DFT results

C6H6N4O2 (P-1), (001) biaxial strain, ε = +3% by rVV10 => atomic volume 9 Å³/atom; vs experimental value: unstrained C6H6N4O2 (P-1): volume 9.31 Å³/atom (153 K, diffraction)